Relaxed structures from a DFT study of Rh on La's site in LaAlO3 (R-3c)

They can include metastable forms and reference structures, such as a clean host or a free molecule. Learned potentials proposed many of the starting structures, and made any amorphous part.

A periodic cell (Al16La15O48Rh, charge -2, atomic moments summing to 2 μB), relaxed in r2SCAN with forces of up to 0.11 eV/Å left:
80
Lattice="-5.3688 3.0997 8.7405 -5.3688 -3.0997 -8.7405 0 -6.1993 8.7405" pbc="T T T"
Rh -5.235 -3.576 -5.355
Al -8.022 -1.549 -4.37
O -6.733 -2.345 -3.269
O -5.205 -4.657 -3.229
O -3.962 -2.174 -3.083
Al -5.376 -3.07 -2.195
O -6.75 -3.968 -1.181
La -5.384 -6.184 -1.063
La -8.058 -1.534 -1.106
La -2.684 -1.518 -1.064
O -4.071 -3.771 -0.979
O -5.569 -1.546 -1.043
Al -5.377 -9.282 0.041
Al -8.068 -4.631 0.016
Al -2.692 -4.643 0.004
O -9.326 -0.865 0.933
O -5.207 -7.677 1.026
O -6.694 -5.489 1.006
O -4.002 -0.844 1.003
O -7.841 -3.066 1.096
La -5.364 -3.089 1.103
O -2.513 -3.09 1.092
O -1.355 -0.706 1.127
O -4.012 -5.304 1.203
O -6.673 -0.643 1.228
Al -5.377 -6.223 2.213
Al -8.063 -1.519 2.192
Al -2.672 -1.516 2.199
O -6.787 -6.965 3.202
O -9.406 -2.475 3.173
O -4.077 -2.397 3.167
La -8.044 -4.654 3.29
O -5.567 -4.618 3.285
La -2.706 -4.633 3.281
O -8.226 0.023 3.288
La -5.384 0.02 3.296
O -2.923 0.014 3.293
O -4.015 -6.776 3.389
O -1.433 -2.298 3.391
O -6.752 -2.205 3.403
Al -2.725 -7.744 4.371
Al -5.371 -3.078 4.387
Al -0.017 -3.109 4.391
La -5.371 -6.253 5.421
O -9.375 -3.951 5.372
O -3.994 -3.955 5.356
La -8.102 -1.498 5.438
La -2.632 -1.491 5.433
O -6.684 0.689 5.365
O -7.881 -6.162 5.478
O -2.468 -6.179 5.461
O -5.152 -1.534 5.475
O -1.314 -3.762 5.599
O -6.685 -3.748 5.59
O -4.009 0.888 5.569
Al -8.062 -4.624 6.576
Al -2.701 -4.636 6.564
Al -5.373 0.005 6.565
O -9.449 -5.504 7.542
O -4.086 -5.521 7.517
O -6.755 -0.866 7.539
O -5.561 1.562 7.642
O -8.267 -3.086 7.661
La -5.382 -3.087 7.668
O -2.901 -3.094 7.673
O -6.764 -5.313 7.784
O -1.393 -5.323 7.755
O -4.068 -0.656 7.775
Al -5.372 -6.173 8.752
O -6.692 -2.409 9.742
O -5.139 -4.618 9.825
La -8.123 -4.669 9.886
La -2.613 -4.674 9.9
La -5.375 0.077 9.865
O -4.006 -2.175 9.97
Al -5.372 -3.087 10.929
O -6.742 -3.977 11.909
O -4.069 -3.77 12.135
O -5.579 -1.56 12.054
La -5.367 -3.104 14.218

A periodic cell (Al16La15O48Rh, charge -2, atomic moments summing to 2 μB), relaxed in r2SCAN with forces of up to 0.14 eV/Å left:
80
Lattice="-5.3688 3.0997 8.7405 -5.3688 -3.0997 -8.7405 0 -6.1993 8.7405" pbc="T T T"
Rh -5.085 -3.598 -5.439
Al -7.989 -1.56 -4.386
Al -5.361 -6.205 -4.345
O -5.335 -4.606 -3.307
O -4.03 -2.144 -3.193
O -6.809 -2.29 -3.104
Al -5.345 -3.082 -2.206
O -3.908 -3.877 -1.19
La -5.345 -6.18 -1.09
O -6.595 -4.015 -1.068
La -2.659 -1.55 -1.091
La -8.039 -1.534 -1.087
O -5.389 -1.628 -0.97
Al -5.351 -9.285 0.032
Al -8.037 -4.64 0.004
O -5.334 -7.62 0.928
O -7.999 -2.999 0.976
O -2.642 -3.029 0.999
O -1.471 -0.663 0.986
O -4.107 -5.268 1.086
La -5.338 -3.102 1.09
O -6.784 -0.597 1.066
O -6.784 -5.391 1.22
O -9.431 -0.76 1.164
O -4.121 -0.788 1.215
Al -5.349 -6.236 2.21
Al -8.014 -1.53 2.176
Al -2.649 -1.523 2.193
O -6.579 -2.32 3.13
O -3.864 -6.887 3.174
O -1.274 -2.363 3.183
O -6.636 -7.037 3.296
La -8.006 -4.678 3.282
La -2.672 -4.641 3.288
O -9.25 -2.504 3.3
O -3.91 -2.472 3.302
La -5.339 0.018 3.275
O -5.374 -4.711 3.397
O -7.972 -0.053 3.379
O -2.792 -0.057 3.368
Al -2.682 -7.743 4.371
Al -5.351 -3.086 4.38
O -5.33 -1.454 5.343
La -5.34 -6.264 5.42
O -8.009 -6.111 5.371
O -2.615 -6.101 5.357
O -6.818 -3.682 5.436
La -8.087 -1.499 5.436
La -2.611 -1.491 5.417
O -1.435 -3.707 5.468
O -4.09 0.935 5.453
O -9.487 -3.877 5.598
O -4.121 -3.863 5.611
O -6.764 0.799 5.591
Al -8.024 -4.634 6.564
Al -2.668 -4.642 6.571
Al -5.336 -0.003 6.557
O -6.562 -5.414 7.5
O -1.202 -5.424 7.509
O -3.895 -0.791 7.505
O -9.266 -5.563 7.67
O -3.887 -5.589 7.672
La -5.337 -3.099 7.657
O -6.586 -0.92 7.669
O -8.057 -3.179 7.776
O -2.688 -3.194 7.801
O -5.354 1.472 7.755
Al -5.338 -6.185 8.735
Al -8.023 -1.553 8.751
O -5.298 -4.555 9.721
O -4.116 -2.124 9.835
La -8.1 -4.663 9.886
La -2.603 -4.678 9.896
La -5.351 0.076 9.877
O -6.795 -2.318 9.972
Al -5.348 -3.083 10.927
O -3.914 -3.849 11.907
O -6.582 -4.013 12.039
O -5.39 -1.62 12.151
La -5.342 -3.109 14.212

A periodic cell (Al16La15O48Rh, charge -3, atomic moments summing to 1 μB), relaxed in r2SCAN with forces of up to 0.16 eV/Å left:
80
Lattice="-5.3688 3.0997 8.7405 -5.3688 -3.0997 -8.7405 0 -6.1993 8.7405" pbc="T T T"
Rh -5.595 -3.409 -5.639
Al -8.007 -1.573 -4.39
O -5.186 -4.712 -3.208
O -6.774 -2.395 -3.235
O -3.991 -2.2 -3.167
Al -5.349 -3.106 -2.227
La -5.368 -6.204 -1.096
O -6.67 -4.002 -1.139
La -8.023 -1.555 -1.107
O -5.519 -1.564 -1.086
La -2.662 -1.559 -1.101
O -3.987 -3.768 -1.042
Al -10.709 0 0.01
O -9.329 -0.906 0.94
O -5.185 -7.691 0.999
O -6.722 -5.528 1.037
O -4.043 -0.922 1.033
O -1.405 -0.695 1.05
O -7.847 -3.093 1.084
La -5.365 -3.112 1.087
O -2.493 -3.114 1.067
O -6.7 -0.656 1.13
O -4.042 -5.294 1.152
Al -5.354 -6.242 2.196
Al -2.679 -1.559 2.182
Al -8.06 -1.536 2.197
O -6.731 -6.99 3.227
O -9.279 -2.556 3.245
O -3.991 -2.483 3.199
O -3.946 -6.811 3.312
La -8.02 -4.679 3.273
O -5.524 -4.661 3.285
La -2.658 -4.654 3.275
O -1.363 -2.339 3.325
O -6.646 -2.227 3.311
O -8.085 -0.019 3.279
La -5.405 -0.006 3.276
O -2.979 -0.018 3.274
Al -8.074 1.513 4.344
Al -10.711 -3.099 4.371
Al -5.344 -3.107 4.373
La -5.351 -6.3 5.398
O -2.477 -6.209 5.442
O -9.417 -4.01 5.422
O -4.05 -4.024 5.411
La -8.1 -1.52 5.393
O -5.128 -1.549 5.445
La -2.567 -1.503 5.386
O -6.711 0.656 5.421
O -7.859 -6.18 5.463
O -1.355 -3.772 5.526
O -6.733 -3.72 5.522
O -4.038 0.91 5.515
Al -2.676 -4.661 6.552
Al -8.035 -4.644 6.558
Al -5.34 -0.016 6.554
O -9.355 -5.553 7.575
O -3.976 -5.58 7.577
O -6.672 -0.928 7.566
O -5.526 1.539 7.637
O -6.657 -5.295 7.699
O -1.294 -5.323 7.674
O -8.238 -3.115 7.658
La -5.344 -3.093 7.651
O -2.861 -3.118 7.659
O -3.981 -0.657 7.699
Al -5.338 -6.201 8.732
Al -8.032 -1.567 8.732
Al -2.682 -1.553 8.738
O -5.126 -4.651 9.821
O -6.732 -2.476 9.778
La -8.1 -4.711 9.878
La -2.576 -4.703 9.898
O -4.044 -2.183 9.893
La -5.338 0.114 9.912
Al -5.346 -3.105 10.914
O -6.666 -4.003 11.953
O -5.532 -1.582 12.039
O -3.995 -3.761 12.078
La -5.352 -3.115 14.197

A periodic cell (Al16La15O48Rh, charge -3, atomic moments summing to 1 μB), relaxed in r2SCAN with forces of up to 0.15 eV/Å left:
80
Lattice="-5.3688 3.0997 8.7405 -5.3688 -3.0997 -8.7405 0 -6.1993 8.7405" pbc="T T T"
Rh -5.216 -3.416 -5.447
O -5.249 -4.671 -3.213
O -6.816 -2.346 -3.185
O -4.019 -2.137 -3.137
Al -5.383 -3.072 -2.209
La -5.388 -6.171 -1.095
O -6.682 -4 -1.124
O -3.999 -3.756 -1.066
La -8.068 -1.531 -1.1
La -2.689 -1.534 -1.081
O -5.545 -1.559 -1.038
Al -5.385 -9.273 0.027
Al -2.694 -4.642 -0.004
O -5.255 -7.648 0.979
O -7.879 -3.036 1.049
O -9.399 -0.871 1.001
O -1.472 -0.663 1.01
O -6.774 -5.485 1.079
O -4.097 -5.255 1.139
La -5.378 -3.084 1.095
O -2.547 -3.072 1.058
O -4.112 -0.872 1.1
O -6.771 -0.582 1.122
Al -5.384 -6.222 2.206
Al -8.077 -1.519 2.191
Al -2.68 -1.513 2.188
O -6.745 -6.968 3.244
O -3.985 -2.459 3.241
O -3.944 -6.774 3.291
La -8.038 -4.673 3.284
O -5.53 -4.637 3.308
La -2.693 -4.614 3.282
O -9.271 -2.587 3.254
O -1.361 -2.288 3.282
O -6.642 -2.188 3.262
O -8.121 0.01 3.303
La -5.398 0.026 3.274
O -2.924 0.001 3.3
Al -8.022 -7.747 4.354
Al -2.72 -7.735 4.362
Al -5.383 -3.072 4.379
Al -0.018 -3.07 4.372
La -5.378 -6.273 5.406
O -2.509 -6.151 5.419
O -7.915 -6.142 5.445
La -8.16 -1.479 5.385
O -5.187 -1.502 5.426
La -2.611 -1.469 5.397
O -9.498 -3.98 5.477
O -4.125 -3.982 5.473
O -6.81 -3.664 5.491
O -1.436 -3.7 5.508
O -6.756 0.702 5.454
O -4.086 0.945 5.496
Al -8.069 -4.614 6.561
Al -2.711 -4.633 6.557
Al -5.373 0.009 6.556
O -9.353 -5.552 7.612
O -3.973 -5.586 7.601
O -6.652 -5.283 7.642
O -1.289 -5.3 7.627
O -6.683 -0.908 7.591
O -8.246 -3.109 7.69
La -5.385 -3.066 7.65
O -2.876 -3.121 7.708
O -3.987 -0.651 7.658
O -5.528 1.548 7.662
Al -5.372 -6.168 8.737
Al -2.71 -1.523 8.744
O -5.172 -4.591 9.787
O -6.787 -2.429 9.823
La -8.154 -4.673 9.893
La -2.616 -4.676 9.895
O -4.099 -2.114 9.896
La -5.373 0.13 9.916
Al -5.382 -3.072 10.918
O -6.668 -4.005 11.967
O -4.005 -3.757 12.036
O -5.563 -1.569 12.074
La -5.375 -3.089 14.204

A periodic cell (Al16La15O48Rh, charge -2, atomic moments summing to 2 μB), relaxed in r2SCAN with forces of up to 0.13 eV/Å left:
80
Lattice="-5.3688 3.0997 8.7405 -5.3688 -3.0997 -8.7405 0 -6.1993 8.7405" pbc="T T T"
Al -5.373 -3.096 -8.717
Rh -5.089 -3.615 -5.455
Al -8.01 -1.572 -4.393
Al -2.706 -1.556 -4.379
O -5.311 -4.626 -3.307
O -4.05 -2.142 -3.186
O -6.831 -2.33 -3.131
Al -5.369 -3.094 -2.214
O -3.934 -3.852 -1.172
La -5.367 -6.194 -1.099
O -6.621 -4.043 -1.091
La -2.677 -1.563 -1.096
La -8.056 -1.547 -1.096
O -5.455 -1.629 -0.991
O -5.306 -7.643 0.937
O -2.616 -3.052 1.004
O -7.958 -3.026 0.992
O -1.487 -0.662 0.991
O -4.128 -5.265 1.092
La -5.36 -3.104 1.085
O -9.446 -0.819 1.117
O -6.801 -0.59 1.074
O -6.806 -5.45 1.176
O -4.137 -0.831 1.183
Al -5.372 -6.248 2.203
Al -8.031 -1.543 2.165
Al -2.67 -1.534 2.186
O -3.892 -6.859 3.199
O -6.602 -2.282 3.164
O -1.298 -2.342 3.198
O -6.662 -7.06 3.276
La -8.027 -4.693 3.274
La -2.687 -4.649 3.28
O -9.278 -2.529 3.276
O -3.935 -2.497 3.279
O -2.846 -0.059 3.348
La -5.367 0.003 3.268
O -5.452 -4.704 3.362
O -8.057 -0.051 3.351
Al -5.371 -3.099 4.373
Al -0.019 -3.119 4.386
La -5.369 -6.274 5.41
O -7.985 -6.129 5.375
O -2.579 -6.132 5.367
O -6.837 -3.678 5.443
La -8.108 -1.511 5.428
O -5.28 -1.485 5.363
La -2.632 -1.501 5.413
O -1.458 -3.703 5.472
O -6.785 0.738 5.546
O -4.11 0.937 5.455
O -9.509 -3.924 5.56
O -4.147 -3.936 5.566
Al -5.358 -0.015 6.549
Al -2.691 -4.657 6.56
Al -8.048 -4.644 6.555
O -6.586 -5.385 7.522
O -1.229 -5.389 7.537
O -3.921 -0.747 7.542
O -9.294 -5.588 7.645
O -3.914 -5.62 7.646
La -5.359 -3.111 7.644
O -6.613 -0.947 7.646
O -8.131 -3.178 7.749
O -5.433 1.48 7.72
O -2.776 -3.19 7.768
Al -5.359 -6.197 8.729
Al -8.048 -1.566 8.741
Al -2.691 -1.552 8.736
O -5.258 -4.575 9.724
O -4.133 -2.118 9.845
La -8.125 -4.675 9.88
La -2.625 -4.69 9.886
O -6.815 -2.372 9.93
La -5.377 0.064 9.863
Al -5.371 -3.097 10.917
O -3.94 -3.828 11.928
O -6.609 -4.042 12.012
O -5.462 -1.624 12.126
La -5.367 -3.114 14.206

A periodic cell (Al16La15O48Rh, charge -3, atomic moments summing to 1 μB), relaxed in r2SCAN with forces of up to 0.15 eV/Å left:
80
Lattice="-5.3688 3.0997 8.7405 -5.3688 -3.0997 -8.7405 0 -6.1993 8.7405" pbc="T T T"
Al -5.366 -3.102 -8.715
Rh -5.209 -3.454 -5.439
Al -8.007 -1.577 -4.393
Al -2.701 -1.563 -4.381
O -5.316 -4.652 -3.282
O -4.032 -2.154 -3.176
O -6.826 -2.319 -3.122
Al -5.365 -3.101 -2.216
O -3.936 -3.867 -1.173
La -5.361 -6.198 -1.102
O -6.623 -4.041 -1.094
La -8.056 -1.552 -1.089
La -2.672 -1.571 -1.096
O -5.441 -1.637 -0.99
O -5.319 -7.647 0.935
O -2.634 -3.054 1
O -7.957 -3.025 0.98
O -1.487 -0.683 0.977
O -4.119 -5.279 1.092
La -5.364 -3.113 1.09
O -9.421 -0.827 1.096
O -6.794 -0.6 1.067
O -6.79 -5.443 1.165
O -4.133 -0.825 1.186
Al -5.368 -6.252 2.202
Al -8.059 -1.548 2.186
Al -2.666 -1.541 2.187
O -6.59 -2.295 3.149
O -3.892 -6.867 3.202
O -1.318 -2.396 3.196
O -6.693 -7.003 3.277
La -8.014 -4.712 3.273
La -2.675 -4.65 3.28
O -9.223 -2.627 3.278
O -3.932 -2.493 3.285
O -7.995 -0.058 3.349
O -2.846 -0.06 3.341
La -5.369 -0.01 3.271
O -5.42 -4.708 3.365
Al -5.371 -3.099 4.373
La -5.364 -6.294 5.401
O -8.001 -6.139 5.387
O -2.588 -6.131 5.363
O -6.835 -3.688 5.439
La -8.153 -1.507 5.377
O -5.29 -1.488 5.361
La -2.601 -1.493 5.393
O -1.453 -3.714 5.476
O -4.103 0.923 5.453
O -9.513 -3.926 5.575
O -4.146 -3.928 5.574
O -6.776 0.751 5.55
Al -2.69 -4.659 6.563
Al -8.046 -4.644 6.555
Al -5.355 -0.021 6.55
O -6.582 -5.398 7.512
O -1.225 -5.403 7.532
O -3.919 -0.768 7.531
O -3.908 -5.625 7.648
La -5.362 -3.1 7.643
O -6.615 -0.939 7.647
O -9.29 -5.582 7.653
O -5.415 1.476 7.72
O -8.109 -3.189 7.759
O -2.763 -3.198 7.776
Al -5.355 -6.199 8.725
Al -8.041 -1.571 8.741
Al -2.691 -1.553 8.736
O -5.27 -4.573 9.717
O -4.128 -2.125 9.846
La -8.142 -4.698 9.895
La -2.61 -4.702 9.892
O -6.81 -2.368 9.934
La -5.358 0.106 9.91
Al -5.369 -3.096 10.916
O -3.949 -3.854 11.923
O -6.613 -4.04 12.008
O -5.455 -1.641 12.142
Al -5.368 0 13.108
La -5.357 -3.118 14.202

A periodic cell (Al16La15O48Rh, charge -3, atomic moments summing to 1 μB), relaxed in r2SCAN with forces of up to 0.16 eV/Å left:
80
Lattice="-5.3688 3.0997 8.7405 -5.3688 -3.0997 -8.7405 0 -6.1993 8.7405" pbc="T T T"
Al -5.373 -3.093 -8.709
Rh -5.512 -3.474 -5.352
Al -8.028 -1.559 -4.393
Al -2.72 -1.568 -4.391
O -5.252 -4.666 -3.254
O -6.839 -2.347 -3.15
O -4.05 -2.145 -3.182
Al -5.372 -3.085 -2.21
La -5.38 -6.189 -1.095
O -6.64 -4.027 -1.102
O -3.96 -3.796 -1.123
La -2.679 -1.56 -1.095
La -8.062 -1.536 -1.092
O -5.501 -1.589 -1.03
O -5.26 -7.659 0.967
O -2.573 -3.067 1.018
O -7.909 -3.049 1.03
O -9.407 -0.873 1.032
O -1.467 -0.655 1.028
O -6.796 -5.49 1.117
O -4.12 -5.259 1.114
La -5.378 -3.101 1.087
O -4.116 -0.868 1.114
O -6.774 -0.604 1.092
Al -5.381 -6.244 2.202
Al -8.084 -1.531 2.195
Al -2.691 -1.536 2.175
O -3.924 -6.832 3.242
O -3.972 -2.492 3.236
O -1.35 -2.365 3.236
O -6.622 -2.246 3.217
O -6.711 -7.016 3.259
La -8.03 -4.692 3.274
O -5.5 -4.681 3.331
La -2.69 -4.641 3.27
O -9.255 -2.6 3.269
O -8.059 -0.035 3.318
La -5.404 0.007 3.272
O -2.942 -0.026 3.303
Al -5.374 -3.091 4.372
La -5.387 -6.278 5.403
O -2.542 -6.157 5.395
O -7.939 -6.14 5.418
La -8.139 -1.497 5.391
O -5.215 -1.504 5.394
La -2.592 -1.477 5.379
O -9.498 -3.968 5.511
O -4.129 -3.978 5.499
O -6.814 -3.673 5.477
O -1.431 -3.722 5.494
O -6.777 0.704 5.499
O -4.107 0.949 5.472
Al -5.362 -0.009 6.55
Al -8.059 -4.631 6.557
Al -2.7 -4.648 6.555
O -9.329 -5.571 7.623
O -3.947 -5.603 7.615
O -6.621 -5.321 7.596
O -1.267 -5.346 7.596
La -5.364 -3.083 7.639
O -6.638 -0.948 7.615
O -3.945 -0.684 7.599
O -2.838 -3.152 7.722
O -8.209 -3.146 7.714
O -5.499 1.515 7.683
Al -5.363 -6.188 8.727
Al -8.056 -1.558 8.735
Al -2.704 -1.542 8.734
O -5.205 -4.597 9.762
La -8.137 -4.694 9.891
La -2.623 -4.683 9.893
O -6.812 -2.427 9.869
O -4.128 -2.124 9.853
La -5.374 0.119 9.903
Al -5.377 -3.09 10.914
O -6.641 -4.024 11.991
O -3.972 -3.779 11.983
O -5.519 -1.607 12.091
Al -5.368 -0.008 13.108
La -5.369 -3.108 14.199

A periodic cell (Al16La15O48Rh, charge +1, atomic moments summing to 1 μB), relaxed in r2SCAN with forces of up to 0.16 eV/Å left:
80
Lattice="-5.3688 3.0997 8.7405 -5.3688 -3.0997 -8.7405 0 -6.1993 8.7405" pbc="T T T"
Rh -6.262 -3.031 -5.575
O -6.597 -2.565 -3.607
O -5.106 -4.767 -3.112
O -3.92 -2.267 -3.148
Al -5.312 -3.134 -2.233
O -6.748 -3.911 -1.205
O -5.586 -1.516 -1.228
La -5.336 -6.187 -1.108
La -2.685 -1.574 -1.146
La -8.05 -1.535 -1.035
O -4.045 -3.715 -0.922
Al -10.703 0.004 0.03
O -6.695 -5.551 0.998
O -9.334 -0.899 0.966
O -4.006 -0.944 0.957
O -7.889 -3.128 1.11
La -5.411 -3.125 1.08
O -6.672 -0.743 1.124
O -5.205 -7.796 1.161
O -4.012 -5.365 1.153
O -2.411 -3.141 1.167
O -1.308 -0.633 1.257
Al -2.749 -1.628 2.116
Al -5.335 -6.232 2.192
Al -8.074 -1.527 2.205
O -6.691 -7.184 3.191
O -9.312 -2.463 3.247
O -3.971 -2.429 3.229
O -8.04 0.021 3.245
O -2.82 0.057 3.199
O -5.561 -4.681 3.264
La -2.689 -4.715 3.281
La -8.053 -4.588 3.28
O -6.664 -2.236 3.33
La -5.477 0.004 3.274
O -3.979 -6.812 3.371
O -1.236 -1.92 3.405
Al -8.114 -7.663 4.421
Al -5.362 -3.116 4.373
Al -10.68 -3.047 4.388
Al -8.074 1.523 4.353
La -5.307 -6.231 5.443
O -9.394 -4.076 5.355
O -4.03 -3.996 5.379
La -8.053 -1.524 5.422
O -6.641 0.71 5.378
O -7.785 -6.248 5.519
O -2.516 -6.21 5.499
O -6.709 -3.784 5.524
O -1.363 -3.762 5.468
O -5.184 -1.555 5.468
La -2.718 -1.594 5.529
O -3.956 0.842 5.552
Al -2.689 -4.646 6.544
Al -8.041 -4.648 6.563
Al -5.364 0.002 6.568
O -9.403 -5.494 7.594
O -4.032 -5.495 7.593
O -8.248 -3.061 7.592
La -5.423 -3.097 7.637
O -2.855 -3.079 7.615
O -6.736 -0.848 7.562
O -1.341 -5.304 7.742
O -4.051 -0.675 7.745
O -5.556 1.569 7.672
O -6.725 -5.276 7.776
Al -5.37 -6.205 8.72
Al -8.04 -1.558 8.739
Al -2.688 -1.546 8.734
La -2.723 -4.582 9.729
O -6.696 -2.48 9.712
La -8.064 -4.682 9.877
O -5.17 -4.702 9.906
O -4.007 -2.262 9.9
La -5.301 0.019 9.85
Al -5.37 -3.081 10.922
O -5.591 -1.435 11.94
O -6.695 -3.907 11.976
O -4.027 -3.702 12.149
La -5.406 -3.081 14.224

A periodic cell (Al16La15O48Rh, charge +1, atomic moments summing to 1 μB), relaxed in r2SCAN with forces of up to 0.30 eV/Å left:
80
Lattice="-5.3688 3.0997 8.7405 -5.3688 -3.0997 -8.7405 0 -6.1993 8.7405" pbc="T T T"
Rh -4.892 -3.925 -5.456
Al -8.011 -1.565 -4.394
O -5.189 -4.474 -3.536
O -6.812 -2.308 -3.162
O -4.065 -2.059 -3.145
Al -5.358 -3.04 -2.22
O -6.612 -4.069 -1.188
O -3.953 -3.871 -1.188
La -8.03 -1.542 -1.152
La -2.691 -1.544 -1.102
La -5.387 -6.214 -1.045
O -5.492 -1.636 -0.947
Al -5.377 0 0
O -1.564 -0.606 0.935
O -5.342 -7.649 0.967
O -2.587 -3.063 1.048
O -7.962 -3.011 0.969
O -6.77 -5.408 1.143
O -4.095 -5.305 1.08
La -5.321 -3.14 1.075
O -6.894 -0.531 1.108
O -4.189 -0.857 1.199
O -9.649 -0.848 1.356
Al -7.944 -1.596 2.133
Al -5.378 -6.244 2.203
Al -2.671 -1.485 2.154
O -1.07 -2.097 3.11
O -3.933 -6.859 3.223
O -6.581 -2.239 3.177
O -6.719 -6.956 3.279
La -7.989 -4.768 3.273
O -5.424 -4.659 3.317
La -2.734 -4.69 3.273
O -9.292 -2.494 3.282
O -3.833 -2.475 3.322
La -5.312 0.028 3.275
O -2.825 -0.023 3.323
O -8.367 -0.123 3.429
Al -2.747 -7.731 4.39
Al -5.342 -3.1 4.369
La -5.383 -6.241 5.42
O -8.04 -6.144 5.411
O -2.537 -6.102 5.354
O -6.826 -3.734 5.418
O -1.472 -3.592 5.427
O -5.289 -1.512 5.389
La -2.695 -1.472 5.439
O -6.79 0.708 5.506
O -4.098 0.888 5.463
O -9.523 -3.911 5.591
O -4.137 -3.945 5.558
La -7.959 -1.566 5.569
Al -2.681 -4.642 6.548
Al -5.355 -0.016 6.548
Al -8.052 -4.665 6.575
O -6.589 -5.39 7.534
O -1.201 -5.357 7.49
O -3.914 -5.613 7.65
La -5.335 -3.154 7.646
O -6.621 -0.929 7.649
O -3.939 -0.756 7.57
O -8.109 -3.168 7.722
O -5.406 1.488 7.736
O -9.271 -5.608 7.751
O -2.769 -3.185 7.751
Al -8.048 -1.57 8.744
Al -2.673 -1.559 8.717
Al -0.059 -6.177 8.771
O -5.26 -4.592 9.735
La -5.399 -0.096 9.727
La -2.654 -4.651 9.876
La -8.12 -4.608 9.864
O -6.791 -2.379 9.905
O -4.096 -2.158 9.865
Al -5.385 -3.122 10.921
O -6.673 -4.113 11.976
O -3.99 -3.83 11.972
O -5.511 -1.611 12.105
Al -5.383 -0.12 13.161
La -5.356 -3.162 14.211
